First-principles data

Q: What does DFT-PBEsol give for Co3Ga2Al in P4/mmm, No. 123?
A: The elastic constant C33 is 275.0 GPa, the elastic constant C44 is 132.6 GPa, the Poisson's ratio νH in the Hill approximation is 0.299, the vL (polycrystal) is 6.213 km s⁻¹, the transverse wave speed cT in a polycrystalline solid is 3.324 km s⁻¹ and the θD from the mean sound velocity is 491.4 K.

Q: What does DFT-PBEsol give for TaFeGe in P-62m, No. 189?
A: The elastic constant C33 is 347.4 GPa, the elastic constant C44 is 127.0 GPa, the Poisson's ratio νH in the Hill approximation is 0.305, the vL (polycrystal) is 5.509 km s⁻¹, the transverse wave speed cT in a polycrystalline solid is 2.920 km s⁻¹ and the θD from the mean sound velocity is 405.9 K.

Task: estimate the HSEsol result for ScPd2Zn3 in P6/mmm.
Answer: elastic constant C33 249.7 GPa, elastic constant C44 45.37 GPa and Poisson's ratio νH in the Hill approximation 0.333

Task: estimate the DFT-PBEsol result for RbNaPb2As2 in P3m1, No. 156.
Answer: elastic constant C33 26.26 GPa, elastic constant C44 13.09 GPa, Poisson's ratio νH in the Hill approximation 0.268, vL (polycrystal) 2.616 km s⁻¹, transverse wave speed cT in a polycrystalline solid 1.473 km s⁻¹ and θD from the mean sound velocity 154.8 K

Q: What does DFT-PBEsol give for Ir3CuZn4 in I4/mmm, No. 139?
A: The elastic constant C33 is 251.5 GPa, the elastic constant C44 is 119.2 GPa and the Poisson's ratio νH in the Hill approximation is 0.342.

Q: What does DFT-PBEsol give for Ir3Rh5 in P4/mmm?
A: The elastic constant C33 is 526.8 GPa, the elastic constant C44 is 234.3 GPa, the Poisson's ratio νH in the Hill approximation is 0.246, the vL (polycrystal) is 6.004 km s⁻¹, the transverse wave speed cT in a polycrystalline solid is 3.484 km s⁻¹ and the θD from the mean sound velocity is 480.9 K.

Q: What does DFT-PBEsol give for Ni6Zn2Ge in P-62m, No. 189?
A: The elastic constant C33 is 285.7 GPa, the elastic constant C44 is 57.83 GPa, the Poisson's ratio νH in the Hill approximation is 0.343, the vL (polycrystal) is 5.550 km s⁻¹, the transverse wave speed cT in a polycrystalline solid is 2.716 km s⁻¹ and the θD from the mean sound velocity is 405.2 K.

Task: estimate the DFT-PBEsol result for ScTi2Zn6 in P6/mmm, No. 191.
Answer: elastic constant C33 129.3 GPa, elastic constant C44 62.07 GPa, Poisson's ratio νH in the Hill approximation 0.249, vL (polycrystal) 5.445 km s⁻¹, transverse wave speed cT in a polycrystalline solid 3.148 km s⁻¹ and θD from the mean sound velocity 419.9 K

Task: estimate the DFT-HSE06 result for Ti2Nb2GaC3 in P63/mmc, No. 194.
Answer: elastic constant C33 344.2 GPa, elastic constant C44 155.7 GPa and Poisson's ratio νH in the Hill approximation 0.207

Task: estimate the DFT-HSE06 result for CuO in P42/mmc.
Answer: elastic constant C33 374.2 GPa, elastic constant C44 7.01 GPa, Poisson's ratio νH in the Hill approximation 0.442, vL (polycrystal) 5.491 km s⁻¹, transverse wave speed cT in a polycrystalline solid 1.770 km s⁻¹ and θD from the mean sound velocity 270.7 K
Measurements on CuO (C2/c) find a Poisson's ratio of 0.31 (polycrystal, measured elastic data extrapolated to full density) and a Debye temperature of 390 K (calorimetric, low-temperature heat capacity).

Task: estimate the DFT-PBEsol result for Ni2Au3CuSn6 in P-31m, No. 162.
Answer: elastic constant C33 186.2 GPa, elastic constant C44 55.27 GPa, Poisson's ratio νH in the Hill approximation 0.330, vL (polycrystal) 3.890 km s⁻¹, transverse wave speed cT in a polycrystalline solid 1.962 km s⁻¹ and θD from the mean sound velocity 243.2 K

Task: estimate the DFT-r2SCAN result for LaY3Au2 in P4/mmm, No. 123.
Answer: elastic constant C33 74.76 GPa, elastic constant C44 29.37 GPa, Poisson's ratio νH in the Hill approximation 0.284, vL (polycrystal) 3.342 km s⁻¹, transverse wave speed cT in a polycrystalline solid 1.836 km s⁻¹ and θD from the mean sound velocity 202.0 K

Task: estimate the DFT-PBEsol result for Nb2CuZn3 in P63/mmc, No. 194.
Answer: elastic constant C33 273.0 GPa, elastic constant C44 84.79 GPa, Poisson's ratio νH in the Hill approximation 0.280, vL (polycrystal) 5.647 km s⁻¹, transverse wave speed cT in a polycrystalline solid 3.121 km s⁻¹ and θD from the mean sound velocity 427.9 K

Task: estimate the DFT-PBEsol result for CaAu2GaAl in P4/nmm, No. 129.
Answer: elastic constant C33 127.3 GPa, elastic constant C44 24.69 GPa, Poisson's ratio νH in the Hill approximation 0.390, vL (polycrystal) 3.623 km s⁻¹, transverse wave speed cT in a polycrystalline solid 1.540 km s⁻¹ and θD from the mean sound velocity 191.5 K

Task: estimate the DFT-PBEsol result for TiNi4Al5 in P4/mmm.
Answer: elastic constant C33 218.1 GPa, elastic constant C44 127.1 GPa, Poisson's ratio νH in the Hill approximation 0.272, vL (polycrystal) 6.991 km s⁻¹, transverse wave speed cT in a polycrystalline solid 3.911 km s⁻¹ and θD from the mean sound velocity 558.1 K

Task: estimate the DFT-PBEsol result for HfTi2MoN4 in P-3m1, No. 164.
Answer: elastic constant C33 625.3 GPa, elastic constant C44 178.1 GPa, Poisson's ratio νH in the Hill approximation 0.250, vL (polycrystal) 7.789 km s⁻¹, transverse wave speed cT in a polycrystalline solid 4.500 km s⁻¹ and θD from the mean sound velocity 686.0 K

Task: estimate the DFT-PBEsol result for Ti6RuFe in I4/mmm, No. 139.
Answer: elastic constant C33 216.8 GPa, elastic constant C44 68.49 GPa, Poisson's ratio νH in the Hill approximation 0.306, vL (polycrystal) 6.249 km s⁻¹, transverse wave speed cT in a polycrystalline solid 3.307 km s⁻¹ and θD from the mean sound velocity 447.2 K

Q: What does DFT-PBEsol give for ilmenite-type ZnGeO3?
A: The elastic constant C33 is 264.6 GPa, the elastic constant C44 is 26.43 GPa, the Poisson's ratio νH in the Hill approximation is 0.363, the vL (polycrystal) is 6.474 km s⁻¹, the transverse wave speed cT in a polycrystalline solid is 3.006 km s⁻¹ and the θD from the mean sound velocity is 468.8 K.

Task: estimate the DFT-PBEsol result for AgCu5 in P4/mmm.
Answer: elastic constant C33 172.5 GPa, elastic constant C44 82.54 GPa, Poisson's ratio νH in the Hill approximation 0.357, vL (polycrystal) 4.809 km s⁻¹, transverse wave speed cT in a polycrystalline solid 2.270 km s⁻¹ and θD from the mean sound velocity 329.9 K

Task: estimate the DFT-PBEsol result for YPdAs in P63mc.
Answer: elastic constant C33 130.2 GPa, elastic constant C44 49.59 GPa, Poisson's ratio νH in the Hill approximation 0.316, vL (polycrystal) 4.755 km s⁻¹, transverse wave speed cT in a polycrystalline solid 2.465 km s⁻¹ and θD from the mean sound velocity 306.2 K

Q: What does DFT-PBEsol give for ScAgGa in P63/mmc?
A: The elastic constant C33 is 104.3 GPa, the elastic constant C44 is 45.29 GPa, the Poisson's ratio νH in the Hill approximation is 0.280, the vL (polycrystal) is 4.808 km s⁻¹, the transverse wave speed cT in a polycrystalline solid is 2.658 km s⁻¹ and the θD from the mean sound velocity is 337.2 K.

Q: What does DFT-r2SCAN give for V8N in P42/mnm, No. 136?
A: The elastic constant C33 is 345.3 GPa, the elastic constant C44 is 53.37 GPa, the Poisson's ratio νH in the Hill approximation is 0.357, the vL (polycrystal) is 6.980 km s⁻¹, the transverse wave speed cT in a polycrystalline solid is 3.293 km s⁻¹ and the θD from the mean sound velocity is 476.9 K.

Task: estimate the DFT-r2SCAN result for CaYPS in R3m, No. 160.
Answer: elastic constant C33 123.6 GPa, elastic constant C44 54.28 GPa, Poisson's ratio νH in the Hill approximation 0.212, vL (polycrystal) 6.342 km s⁻¹, transverse wave speed cT in a polycrystalline solid 3.832 km s⁻¹ and θD from the mean sound velocity 441.3 K

Task: estimate the DFT-PBEsol result for PdNi3GeSi in P3m1, No. 156.
Answer: elastic constant C33 253.7 GPa, elastic constant C44 51.60 GPa, Poisson's ratio νH in the Hill approximation 0.371, vL (polycrystal) 5.577 km s⁻¹, transverse wave speed cT in a polycrystalline solid 2.525 km s⁻¹ and θD from the mean sound velocity 371.9 K

Task: estimate the DFT-r2SCAN result for Ru3Pt2Ni in P3m1, No. 156.
Answer: elastic constant C33 464.6 GPa, elastic constant C44 80.23 GPa, Poisson's ratio νH in the Hill approximation 0.339, vL (polycrystal) 5.319 km s⁻¹, transverse wave speed cT in a polycrystalline solid 2.628 km s⁻¹ and θD from the mean sound velocity 366.9 K

Q: What does DFT-PBEsol give for Ga3AlN3P in R3m?
A: The elastic constant C33 is 293.4 GPa, the elastic constant C44 is 69.81 GPa, the Poisson's ratio νH in the Hill approximation is 0.268 and the Vickers hardness predicted by an empirical model is 12.35 GPa.

Task: estimate the DFT-PBEsol result for CaCu2Si in P63/mmc, No. 194.
Answer: elastic constant C33 104.7 GPa, elastic constant C44 22.46 GPa, Poisson's ratio νH in the Hill approximation 0.255, vL (polycrystal) 5.301 km s⁻¹, transverse wave speed cT in a polycrystalline solid 3.040 km s⁻¹ and θD from the mean sound velocity 388.1 K

Task: estimate the DFT-PBEsol result for SrCu4Ga4 in I4/m, No. 87.
Answer: elastic constant C33 197.9 GPa, elastic constant C44 28.09 GPa and Poisson's ratio νH in the Hill approximation 0.323

Q: What does DFT-r2SCAN give for CrRu3 in P63/mmc?
A: The elastic constant C33 is 600.6 GPa, the elastic constant C44 is 169.1 GPa, the Poisson's ratio νH in the Hill approximation is 0.273, the vL (polycrystal) is 6.961 km s⁻¹, the transverse wave speed cT in a polycrystalline solid is 3.890 km s⁻¹ and the θD from the mean sound velocity is 548.0 K.

Task: estimate the rVV10 result for GeSb4Se4 in P-3m1, No. 164.
Answer: elastic constant C33 44.99 GPa, elastic constant C44 27.83 GPa and Poisson's ratio νH in the Hill approximation 0.253

Q: What does DFT-PBEsol give for Y5Au4Al in P4/mmm?
A: The elastic constant C33 is 121.8 GPa, the elastic constant C44 is 40.63 GPa, the Poisson's ratio νH in the Hill approximation is 0.324, the vL (polycrystal) is 3.826 km s⁻¹, the transverse wave speed cT in a polycrystalline solid is 1.951 km s⁻¹ and the θD from the mean sound velocity is 230.6 K.

Q: What does DFT-PBEsol give for RbSnInCl6 in P312, No. 149?
A: The elastic constant C33 is 11.28 GPa, the elastic constant C44 is 5.82 GPa, the Poisson's ratio νH in the Hill approximation is 0.373, the vL (polycrystal) is 2.482 km s⁻¹, the transverse wave speed cT in a polycrystalline solid is 1.116 km s⁻¹ and the θD from the mean sound velocity is 116.5 K.